| Formula | Symmetry | Case | Method | Result | measured |
|---|---|---|---|---|---|
| corundum-type V2O3 | R-3c | +0.8% uniaxial strain along [0001] | DFT (PBEsol) | electronic density of states near the Fermi level (within about 0.2 eV) 0.302 states/eV per atom; near-EF spin polarization 11.20 %; largest local spin magnetic moment μ_spin 0.869 Bohr magnetons | unstrained V2O3 (R-3c): ordered moment = 1.2 μB (for V) |
| CaRhNi | Imma | - | DFT (r2SCAN) | electronic density of states near the Fermi level (within about 0.2 eV) 0.696 states/eV per atom; ħω_p (directional average) 4.143 eV; ρ0λ averaged over transport directions 12.37 10⁻¹⁶ Ω m² | - |
| orthorhombic MoW3 | Cmmm | - | PBEsol+SOC | electronic density of states near the Fermi level (within about 0.2 eV) 0.486 states/eV per atom | - |
| trigonal PtS2Se2Ti | P-3m1 | at 4.5 GPa | DFT (LDA) | electronic density of states near the Fermi level (within about 0.2 eV) 0.246 states/eV per atom | - |
| tetragonal Au4BNi2Ti2 | I4/mmm | - | rMS-RPBEl | electronic density of states near the Fermi level (within about 0.2 eV) 0.932 states/eV per atom; near-EF spin polarization 17.47 %; largest local spin magnetic moment μ_spin 1.089 Bohr magnetons | - |
| Tb2O2S | P-3m1 | - | WC | electronic density of states near the Fermi level (within about 0.2 eV) 2.662 states/eV per atom; near-EF spin polarization -100 %; largest local spin magnetic moment μ_spin 5.905 Bohr magnetons | ordered moment = 7.2 μB (single crystal, for Tb, 4.2 K, single-crystal neutron diffraction) |
| orthorhombic AgCa | Cmcm | - | hybrid DFT (HSE06) | electronic density of states near the Fermi level (within about 0.2 eV) 0.501 states/eV per atom; mean magnitude of the group velocity on the Fermi surface 5.983 10⁵ m/s | - |
| tetragonal Cu4IrPd3 | P4/mmm | - | DFT (PBEsol) | electronic density of states near the Fermi level (within about 0.2 eV) 0.972 states/eV per atom; modulus of rigidity (Hill average) 60.87 GPa; Hill Young's modulus EH 166.1 GPa; second-order elastic constant C11 287.2 GPa; second-order elastic constant C12 151.5 GPa; second-order elastic constant C13 186.1 GPa | - |